DFT results

[PET-OMat-S (machine-learned potential)] Au₂GaZr (No. 225): min. optical phonon freq. at Γ (imag. as negative) = 85.34 1/cm
[PET-OMat-S (machine-learned potential)] GaNi₂Y₂ (No. 71), -0.75% biaxial strain in the (001) plane: min. optical phonon freq. at Γ (imag. as negative) = 119.5 1/cm
[optB88-vdW] AlGa₂Ir₃ (No. 123): min. optical phonon freq. at Γ (imag. as negative) = 58.24 1/cm
[HSE06] La₂O₂Zn (No. 139): min. optical phonon freq. at Γ (imag. as negative) = 66.79 1/cm
[PET-OMAD-S (machine-learned potential)] In₃O₂ (No. 166): min. optical phonon freq. at Γ (imag. as negative) = -32.46 1/cm
[PET-OMat-S (machine-learned potential)] Cd₃SSeTe (No. 156): min. optical phonon freq. at Γ (imag. as negative) = 25.08 1/cm, κl,avg (300 K) = 3.983 W/m·K, κ_lat ⊥ c at room temperature = 4.144 W/m·K, lattice thermal conductivity in the c direction at room temperature = 3.662 W/m·K, isotopically pure lattice thermal conductivity κ_pure at room temperature, averaged over x, y and z = 4.029 W/m·K
[PBEsol] CoEuMoP₂ (No. 119): min. optical phonon freq. at Γ (imag. as negative) = 107.9 1/cm
[vdW-DF2] FeGa (No. 63) (remark: not the ground state): min. optical phonon freq. at Γ (imag. as negative) = 68.56 1/cm
[PBEsol] Ga₄InP₅ (No. 119): min. optical phonon freq. at Γ (imag. as negative) = 61.97 1/cm, average high-frequency dielectric constant = 10.86, κl,avg (300 K) = 43.16 W/m·K, κ_lat ⊥ c at room temperature = 50.65 W/m·K, isotopically pure lattice thermal conductivity κ_pure at room temperature, averaged over x, y and z = 45.45 W/m·K, n∞ (orientational average) = 3.295
[r2SCAN] KB3S5 (P1): min. optical phonon freq. at Γ (imag. as negative) = 71.44 1/cm, average high-frequency dielectric constant = 4.033, n∞ (orientational average) = 2.008
[rVV10] CeHCl2 (P63/mmc): min. optical phonon freq. at Γ (imag. as negative) = 27.16 1/cm
[r2SCAN+D3(BJ)] Bi₂Na₂O₂SSe (No. 99): min. optical phonon freq. at Γ (imag. as negative) = -28.22 1/cm
[MACE-MPA-0+D3(BJ) (machine-learned potential)] Hg5Se2Te3 (R3m): min. optical phonon freq. at Γ (imag. as negative) = 16.69 1/cm
[r2SCAN] Ag₂BaCaSn₂ (No. 44): min. optical phonon freq. at Γ (imag. as negative) = 49.18 1/cm
[r2SCAN] Au₂NbV (No. 123), +1.5% biaxial strain in the (110) plane, other dimensions held: min. optical phonon freq. at Γ (imag. as negative) = 66.62 1/cm
[r2SCAN] Ca₆S₂Se₃ (No. 12): min. optical phonon freq. at Γ (imag. as negative) = 110.3 1/cm
[PBEsol] InPt₃Sb (No. 187): min. optical phonon freq. at Γ (imag. as negative) = 23.16 1/cm
[PBEsol] CsH₂K (No. 160), on the lattice of CsRbH2: min. optical phonon freq. at Γ (imag. as negative) = 46.89 1/cm, average high-frequency dielectric constant = 3.070, n∞ (orientational average) = 1.752, birefringence Δn (ne − no) = 0.034
[r2SCAN+D3(BJ)] AlAs₂Ga₃P₂ (No. 25), at 0.5 GPa: min. optical phonon freq. at Γ (imag. as negative) = 73.87 1/cm, average high-frequency dielectric constant = 9.484, n∞ (orientational average) = 3.080
[PBEsol] CdLi₂S₄Sn (No. 121): min. optical phonon freq. at Γ (imag. as negative) = 69.88 1/cm, average high-frequency dielectric constant = 5.298, n∞ (orientational average) = 2.302, birefringence Δn (ne − no) = -0.092
[r2SCAN] CuS₄V₂ (No. 44): min. optical phonon freq. at Γ (imag. as negative) = 73.98 1/cm
[r2SCAN+D3(BJ)] CaC4S4 (I41/amd): min. optical phonon freq. at Γ (imag. as negative) = -54.78 1/cm, average high-frequency dielectric constant = 5.218, n∞ (orientational average) = 2.284
[r2SCAN] NaCl-type strontium oxide, +0.8% biaxial strain in the (001) plane: min. optical phonon freq. at Γ (imag. as negative) = 196.9 1/cm, average high-frequency dielectric constant = 3.510, n∞ (orientational average) = 1.874, birefringence Δn (ne − no) = 0.002; vs lab value: unstrained SrO (Fm-3m): electronic permittivity = 3.46, refractive index = 1.867 (at 600 nm)
[PBEsol] IrNiRu (No. 107): min. optical phonon freq. at Γ (imag. as negative) = 158.9 1/cm, phonon-limited in-plane resistivity ρab at room temperature = 10.11 μΩ cm, c-axis electron-phonon resistivity at room temperature = 15.06 μΩ cm, electron-phonon coupling strength λ = 0.445, electron mean free path λ (300 K) = 4.718 nm
[r2SCAN] AsCa₄ClSSe (No. 119), +0.5% uniaxial strain along [100]: min. optical phonon freq. at Γ (imag. as negative) = 94.23 1/cm, average high-frequency dielectric constant = 5.245, n∞ (orientational average) = 2.290
[vdW-DF3-opt1] ScZnCoGa (F-43m): min. optical phonon freq. at Γ (imag. as negative) = 103.5 1/cm
[r2SCAN] Pb₅Rh₄Sn₃ (No. 215), +2.4% uniaxial strain along [110]: min. optical phonon freq. at Γ (imag. as negative) = 42.61 1/cm
[PET-MAD-S 1.6 (machine-learned potential)] WAl (P4/nmm): min. optical phonon freq. at Γ (imag. as negative) = 140.9 1/cm
[SevenNet-0 (machine-learned potential)] cubic perovskite SrFeO3 (Pm-3m), +3% biaxial strain in the (110) plane, other dimensions held: min. optical phonon freq. at Γ (imag. as negative) = 82.55 1/cm
[r2SCAN] Sr2LaAgF8 (I4/mmm): min. optical phonon freq. at Γ (imag. as negative) = 76.84 1/cm, average high-frequency dielectric constant = 2.372, n∞ (orientational average) = 1.540, birefringence Δn (ne − no) = -0.004
[r2SCAN] CaLa₂Zn (No. 123), -0.8% biaxial strain in the (100) plane: min. optical phonon freq. at Γ (imag. as negative) = 70.09 1/cm
[PBEsol+D3(BJ)-ATM] AlAsHNa (No. 186), at 12 GPa: min. optical phonon freq. at Γ (imag. as negative) = 98.07 1/cm, average high-frequency dielectric constant = 7.399, n∞ (orientational average) = 2.720, birefringence Δn (ne − no) = -0.347